A15 V$_{3}$Ge was studied in DFT (PBEsol), where its unit-cell edge length a equals 4.705 Å. Measurements on it find a = 4.769 Å (beta-W type (A15), X-ray diffraction). Within optB88-vdW, L12 ZrRh$_{3}$ is found to have an average volume per atom of 15 Å^3/atom. When it is measured, the volume is 15.06 Å³/atom (diffraction).